Computed values

Formula & Space group & Case & Functional & Volume [Å³ per atom] & experimental value \\
\hline
Pb3Ti2SnO9 & Pm & +0.75% biaxial strain in the (001) plane & GGA-PBEsol & 13 & - \\
trigonal In3GaTe2Se2 & P3m1 & (0001)-plane biaxial strain: +1% & PBE+D3(BJ) & 31 & - \\
monoclinic Mg3RhFeO6 & C2/c & - & PBE+U & 11 & - \\
orthorhombic TbEu2Os & Pnma & - & PBE+U & 31 & - \\
orthorhombic La3Sn4 & Cmcm & -1.5% uniaxial strain parallel to [010] & GGA-PBE & 31 & - \\
rhombohedral GaAlP2 & R3m & - & PET-MAD-S 1.6 (machine-learned potential) & 20 & - \\
Si2GeN4 & P21/m & - & PET-OMat-S (machine-learned potential) & 11 & - \\
monoclinic TaNbN & Cm & -0.8% uniaxial strain parallel to [100] & MACE-MPA-0 (machine-learned potential) & 14 & - \\
beta-NiZn & Pm-3m & - & GGA-PBE & 12 & volume 12.30 Å³/atom (diffraction) \\
B3 aluminum monophosphide & - & - & PET-OMat-S (machine-learned potential) & 21 & - \\
trigonal CV2 & P-3m1 & (0001)-plane biaxial strain: +2.25% & GGA-PBE & 11 & unstrained CV2 (Pbcn): volume 10.99 Å³/atom (diffraction) \\
Zn2SiO4 & Pbam & - & MACE-MPA-0 (machine-learned potential) & 10 & Zn2SiO4 (R-3): volume 12.46 Å³/atom (diffraction) \\
orthorhombic TiRuIr2O8 & Pmmm & (001)-plane biaxial strain: -1% & MACE-MPA-0 (machine-learned potential) & 11 & - \\
B2 HfRu & - & (110)-plane biaxial strain: -3% & r²SCAN & 16 & unstrained HfRu (Pm-3m): volume 16.77 Å³/atom (diffraction) \\
Ca2AlTaO6 & P4/mmm & - & MACE-MPA-0+D3(BJ) (machine-learned potential) & 12 & - \\
monoclinic SiGe & C2/c & at a pressure of 1 GPa & GFN1-xTB (tight binding) & 23 & - \\
orthorhombic dibarium silicate & Pnma & - & r²SCAN & 16 & volume 15.84 Å³/atom (diffraction) \\
orthorhombic Cd5S4Se & Imm2 & +1.2% uniaxial strain parallel to [001] & Stillinger-Weber (force field) & 26 & - \\
HfPtS4 & P2/m & - & PBE+D3(BJ) & 20 & - \\
rhombohedral RbBiO2 & R-3m & - & revPBE+D3(BJ) & 19 & - \\
rhombohedral Li2TaPO6 & R3 & - & PET-OMat-S (machine-learned potential) & 9 & - \\
monoclinic Sn4SSe7 & Pm & - & PBE+D3(BJ) & 25 & - \\
hexagonal KCo2Zn9 & P6/mmm & at a pressure of 9 GPa & AM05 & 13 & - \\
trigonal TaSbBr & P3m1 & - & PBE+D3(BJ) & 23 & - \\